DFT results

## Ba6Ca7 in R-3m
r²SCAN results
mean atomic volume: 55.8 Å³/atom

## La3NpRb3Se8 in R-3m
r2SCAN+rVV10 results
mean atomic volume: 35.2 Å³/atom

## GdPdAl in P-62m
r²SCAN results
mean atomic volume: 20.2 Å³/atom

## Na3Np2S6Sr in C2/m
r²SCAN results
mean atomic volume: 24.3 Å³/atom

## Cs3F7Ge in P4/mbm
r²SCAN results
mean atomic volume: 19.8 Å³/atom
experimental value: volume 20.06 Å³/atom (diffraction)

## PdPt2AgB in P4/mmm
r²SCAN results
mean atomic volume: 14.6 Å³/atom

## CuZnRuO4 in Imma
r²SCAN results
mean atomic volume: 10.9 Å³/atom

## AgAu2SiTe4 in I-42m
r2SCAN+rVV10 results
mean atomic volume: 29.4 Å³/atom

## Al9FeMg in P6_3/mmc
r²SCAN results
mean atomic volume: 17.2 Å³/atom

## Na8O18Si6Sn in R-3m
r²SCAN results
mean atomic volume: 12.0 Å³/atom

## K2O6PmPu in Fm-3m
r²SCAN results
mean atomic volume: 16.1 Å³/atom

## Pd7ZnSb2As2 in I4/mmm
r²SCAN results
mean atomic volume: 18.8 Å³/atom

## LiMnS5Sm2 in Cmc2_1
r²SCAN results
mean atomic volume: 19.6 Å³/atom

## Cu3Ga4La2Ru in P-4m2
r²SCAN results
mean atomic volume: 18.3 Å³/atom

## A-site-ordered perovskite CeCr4Cu3O12
r2SCAN+U results
mean atomic volume: 9.7 Å³/atom

## Br6MnNp in R-3
r2SCAN+U results
mean atomic volume: 31.6 Å³/atom